First-principles data

| compound | space group | system | expt. | theory | remark | result |
|---|---|---|---|---|---|---|
| cubic perovskite caesium calcium hydride | - | - | - | HSEsol | - | electron effective mass 0.42 m₀ |
| tetragonal Co$_2$Pt$_3$Ni | P4/mmm, no. 123 | Fe at the Co position (site 1 of 3), with 12.5% iron | - | r2SCAN | - | cell parameter a 2.689 Å; c 22.08 Å; ⟨d$_{NN}$⟩ (dopant site, 12-fold coordination) 2.665 Å; change in average atomic volume 0.331 % |
| monoclinic In$_2$Ga$_2$AlN$_5$ | Cm, no. 8 | neutral native N interstitial, relative to the pure elements, supercell of 30 atoms | - | PBEsol | - | defect formation enthalpy ΔH$_f$ 3.64 eV |
| monoclinic Al$_6$PAs$_5$ | C2, no. 5 | neutral As monovacancy (site 3 of 3), 48-atom supercell | - | LDA | doubtful: the moment doesn't fit the electron count, so bands are partly filled on this k-mesh | net μ$_{spin}$ per cell 0.886 μB; max. atomic spin moment m$_s$ 0.048 μB |
| K2ZrF6 | C2/c | - | a = 6.566, b = 11.444, c = 6.942 Å (295 K, synchrotron powder X-ray diffraction, on the paper's own axes), density = 3.48 g/cm³ (298 K) | HSE06 | - | cell parameter a 6.594 Å; unit cell dimension b 11.55 Å; c 6.997 Å; crystallographic density D$_x$ 3.533 g/cm3; average nearest-neighbor distance 2.218 Å; β (conventional cell) 90.02 ° |
| monoclinic YSc$_4$AlN$_6$ | C2/m, no. 12 | - | - | r2SCAN+D3(BJ) | - | formation energy from the elements -1.97 eV per atom |
| monoclinic Sc$_4$GeO$_8$ | C2/m, no. 12 | (100) surface plane, thickness t = 5.0 Å | - | LDA | doubtful: it includes the strain energy of another functional's geometry | surface energy per unit area 1.22 J/m2 |
| orthorhombic HfGeSi$_2$O$_8$ | Immm, no. 71 | - | - | HSE06 | - | theoretical maximum gap around the Fermi energy 4.482 eV; theoretical energy gap between occupied and unoccupied states 4.482 eV |
| YRhPdIn | F-43m | (110) surface, 9.4 Å film | - | PBEsol | - | surface energy per unit area 1.15 J/m2 |
| NbMnIrAl | F-43m | Ga substituting for Al, 12.5% Ga | - | HSE06 | doubtful: the average over energy may be far from the value at the Fermi level itself, and can even change the other way | electronic density of states near the Fermi level (within about 0.4 eV) 0.013 states/eV per atom |
| monoclinic HfZr$_2$S$_2$Te$_3$Se | Cm, no. 8 | - | - | r2SCAN+D3(BJ) | - | electronic density of states near the Fermi level (within about 0.4 eV) 0.194 states/eV per atom; mixing energy relative to HfZr$_2$S$_2$Se$_4$ and HfZr$_2$S$_2$Te$_4$ in the Cm structure 6.136 meV per atom |
| fluorite-type cobalt disilicide | - | Ir at the Co position, substituted fraction x = 1/8 | - | r2SCAN | - | cell parameter a 5.361 Å; ⟨d$_{NN}$⟩ (dopant site, 8-fold coordination) 2.428 Å; change in average atomic volume 2.619 % |
| rhombohedral KYIn$_2$I$_6$ | R3, no. 146 | neutral I monovacancy (4-fold site), 30-atom supercell | - | r2SCAN+D3(BJ) | - | net μ$_{spin}$ per cell 1 μB; max. atomic spin moment m$_s$ 0.304 μB |
| tetragonal NiCu$_4$Al$_5$ | P4/mmm, no. 123 | - | - | r2SCAN | - | cell parameter a 2.950 Å; c 14.53 Å; crystallographic density D$_x$ 5.878 g/cm3; average nearest-neighbor distance 2.529 Å; minimum nearest-neighbour distance 2.489 Å |
| tetragonal KAuGa$_2$Te$_4$ | I-4, no. 82 | - | - | PBEsol | - | formation energy from the elements -0.29 eV per atom |
| orthorhombic IrCuAl$_2$ | Cmme, no. 67 | Sn at the Al position (12-fold site), substituted fraction x = 1/24 | - | r2SCAN | - | cell parameter a 5.111 Å; unit cell dimension b 8.069 Å; c 5.226 Å; ⟨d$_{NN}$⟩ (dopant site, 12-fold coordination) 2.763 Å; change in average atomic volume 1.375 % |
| SrCu2O3 | Cmmm | - | a = 3.93 Å (290 K, powder X-ray diffraction, on the paper's own axes) | r2SCAN | - | cell parameter a 3.927 Å; unit cell dimension b 11.48 Å; c 3.512 Å |
| orthorhombic BiGaO$_3$ | Pmc2$_1$, no. 26 | Sn at the Bi position, substituted fraction x = 1/6 | - | SevenNet-0 (machine-learned potential) | doubtful: it relaxed to a cell whose proportions differ from the given one's by over 8% | ΔE$_{sub}$ -0.06 eV |
| Sn5Te6 | C2/m | Se substituting for Te (site 1 of 2), 1 in 18 | - | LDA | - | electronic density of states near the Fermi level (within about 0.4 eV) 0.505 states/eV per atom |
| orthorhombic red copper oxide (Cu$_2$O) | Cmcm, no. 63 | (100) surface plane, thickness t = 7.4 Å | - | rVV10 | doubtful: it includes the strain energy of another functional's geometry | surface energy per unit area 0.63 J/m2 |
| trigonal Pd$_2$AuSnSb | P3m1, no. 156 | Ga at the Sn position, substituted fraction x = 1/6 | - | PBEsol | - | electronic density of states near the Fermi level (within about 0.4 eV) 0.383 states/eV per atom |
| orthorhombic Au$_2$ZnAl$_2$ | Pmmn, no. 59 | - | - | r2SCAN | - | cell parameter a 4.336 Å; unit cell dimension b 4.346 Å; c 9.129 Å; crystallographic density D$_x$ 9.909 g/cm3; average nearest-neighbor distance 2.614 Å; minimum nearest-neighbour distance 2.583 Å |
| Cs2TlVSe4 | I-42m | (100) surface, 8.4 Å film | - | HSE06 | - | average nearest-neighbor distance 2.701 Å; distance between the top and bottom atomic planes of the slab 6.901 Å; minimum nearest-neighbour distance 2.250 Å |
| LaCu$_2$ | - | (110) film, ~13 Å thick, outermost Cu replaced by Ge | - | PBEsol | - | WF 3.63 eV |